* tetragonal Zr<sub>4</sub>CN<sub>3</sub> (P4/mmm, No. 123), (110) facet, 11.5 Å thick film: rVV10 workfunction 2.75 eV
* IrRhGe4 (I41/amd), (110) surface, 6.2 Å film: HSE12+SOC calculated bandgap 0.00 eV
* monoclinic Y2O3 (C2/m), (001) surface, 14.0 Å film: GGA-PBEsol surface energy γ 2.33 J/m2 [experimental value: Y2O3 (monoclinic, C2/m): mean surface energy 2.78 J/m² (surface enthalpy)]
* trigonal Cr<sub>3</sub>WMo<sub>2</sub>C<sub>6</sub> (P3m1, No. 156), Mn on the Cr site (site 2 of 3), dopant: Mn, 8.33%: HSE electronic DOS in a window of about ±0.4 eV centered on the Fermi energy 0.169 states/eV per atom
* wurtzite indium phosphide (P6<sub>3</sub>mc, No. 186), Te on the In site, 1-in-24 replacement: r2SCAN+D3(BJ) net spin magnetic moment per cell 1 μB, largest atomic spin magnetic moment 0.268 μB
* orthorhombic MoPd<sub>7</sub> (Fmmm, No. 69), Zn on the Pd site (next to 2 Mo and 10 Pd), 1-in-28 replacement: r2SCAN+SOC (remark: doubtful: it includes the strain energy of another functional's geometry) ΔE<sub>sub</sub> -0.53 eV
* triclinic GeSiC (P1, No. 1), Pb on the Ge site (site 3 of 4), 1-in-8 replacement: r²SCAN electronic DOS in a window of about ±0.4 eV centered on the Fermi energy 0.129 states/eV per atom
* SrSiO3 (Pm-3m), Ir substituting for Si, 25% Ir: GGA-PBEsol calculated largest spacing between adjacent energy levels near the Fermi level 1.968 eV, calculated E<sub>LUMO</sub> − E<sub>HOMO</sub> 0.000 eV
* Heusler MnRh<sub>2</sub>Al: SevenNet-0 (machine-learned potential) atomic volume 13.8 Å³/atom
* Cd2HgTe3 (P-4m2): r²SCAN calculated largest spacing between adjacent energy levels near the Fermi level 0.537 eV, calculated E<sub>LUMO</sub> − E<sub>HOMO</sub> 0.537 eV
* rhombohedral Li<sub>2</sub>PdTeO<sub>6</sub> (R3, No. 146), neutral Pd monovacancy, cell size N<sub>atoms</sub> = 40: HSE calculated largest spacing between adjacent energy levels near the Fermi level 2.822 eV, calculated E<sub>LUMO</sub> − E<sub>HOMO</sub> 0.310 eV
* tetragonal LiAg<sub>3</sub>I<sub>4</sub> (I-42m, No. 121), neutral Ag monovacancy (site 2 of 2), 32-atom cell, chemical potentials of the pure elements: SevenNet-l3i5 (machine-learned potential) energy of formation 0.32 eV
* orthorhombic Sc<sub>7</sub>Ge<sub>2</sub>Te<sub>2</sub> (Imm2, No. 44), (010) facet, 20.6 Å thick film: optB88-vdW electronic DOS in a window of about ±0.2 eV centered on the Fermi energy 1.099 states/eV per atom
* rhombohedral GaAl<sub>6</sub>N<sub>3</sub>P<sub>4</sub> (R3m, No. 160), neutral Al monovacancy (site 5 of 6), cell size N<sub>atoms</sub> = 42: optB88-vdW (remark: doubtful) net spin magnetic moment per cell 0.340 μB, largest atomic spin magnetic moment 0.031 μB
* orthorhombic FeCoSi (Pnma, No. 62), Ir on the Co site, dopant: Ir, 12.5%: GGA-PBEsol electronic DOS in a window of about ±0.4 eV centered on the Fermi energy 1.104 states/eV per atom, spin polarisation of the electronic states near the Fermi level -24.47 %, net spin magnetic moment per cell 11.71 μB, largest atomic spin magnetic moment 1.811 μB
* orthorhombic La<sub>2</sub>Pd<sub>3</sub>AgP<sub>4</sub> (C222, No. 21), Pt on the Pd site (4-fold site), 1-in-9 replacement: r2SCAN+SOC (remark: doubtful: it includes the strain energy of another functional's geometry) ΔE<sub>sub</sub> 0.14 eV
* tetragonal MgPd<sub>8</sub> (I4/mmm, No. 139), (100) facet, 8.3 Å thick film: GGA-PBEsol surface energy γ 2.02 J/m2
* triclinic Cu<sub>2</sub>ZnSnSSe<sub>3</sub> (P1, No. 1), Pb on the Sn site, 1-in-4 replacement: HSE calculated E<sub>LUMO</sub> − E<sub>HOMO</sub> 0.365 eV
* orthorhombic GeSi<sub>2</sub>C<sub>2</sub>Sn (Pmm2, No. 25), B on the C site (next to 4 Si), 1-in-8 replacement: SOGGA electronic DOS in a window of about ±0.4 eV centered on the Fermi energy 0.161 states/eV per atom
* Ni2In3 (P-3m1), W substituting for Ni, 1 in 12: HSE (remark: doubtful) ΔE<sub>sub</sub> 3.30 eV
* AtBr2Cl (Cmc21): SCAN+rVV10 formation energy from the elements -0.51 eV per atom
* SrNbNO2 (I4cm): HSE calculated minimum vertical band gap 2.935 eV [experimental value: SrNbNO2 (perovskite, I4/mcm): band gap 1.8 eV (powder, UV-vis diffuse reflectance spectroscopy)]
* monoclinic TaV<sub>3</sub>Fe<sub>4</sub>P<sub>4</sub> (Pm, No. 6): r²SCAN formation energy from the elements -0.71 eV per atom
* orthorhombic SnGe<sub>3</sub> (Cmcm, No. 63), (001) facet, 4.2 Å layer with hydrogen surface passivation: r²SCAN γ (relative to bulk and molecular H<sub>2</sub>) 0.342 J/m2
* trigonal Pt<sub>7</sub>Au<sub>2</sub> (P-31m, No. 162), (10-10) facet, 8.4 Å thick film: PET-OMAD-S (machine-learned potential) surface energy γ 1.83 J/m2
* hexagonal TiTaAl (P6<sub>3</sub>/mmc, No. 194): r²SCAN formation energy from the elements -0.35 eV per atom
* tetragonal Hf<sub>3</sub>Fe<sub>2</sub>Cu (P4/mmm, No. 123), (110) facet, 4.4 Å thick film: PBEsol+DMFT largest long-lived d-shell local moment in the paramagnetic state 0.287 μB, maximum equal-time d-shell moment 1.755 μB, ratio of the quasiparticle effective mass to the band mass 1.223
* tetragonal HfTe (P4/nmm, No. 129), free-standing 2D crystal, 2-layer stack: DFT-LDA electronic DOS in a window of about ±0.2 eV centered on the Fermi energy 0.715 states/eV per atom
* hexagonal KPbP (P6<sub>3</sub>mc, No. 186), (11-20) facet, 4.1 Å thick film: r²SCAN ionisation energy 3.11 eV
* orthorhombic Zn<sub>2</sub>VO<sub>4</sub> (Imma, No. 74): HSE12s calculated largest spacing between adjacent energy levels near the Fermi level 3.583 eV, calculated E<sub>LUMO</sub> − E<sub>HOMO</sub> 3.583 eV, largest atomic spin magnetic moment 0.865 μB
* tetragonal ZrNbSi<sub>2</sub>As<sub>2</sub> (P4mm, No. 99), neutral Si self-interstitial, 24-atom cell, chemical potentials of the pure elements: MS-B86bl (remark: doubtful: it includes the strain energy of another functional's geometry) energy of formation 2.77 eV
* tetragonal CaCu<sub>2</sub>GeSe<sub>4</sub> (I-42m, No. 121), (100) facet, 9.1 Å thick film: GGA-PBEsol conduction band minimum below the vacuum level 3.96 eV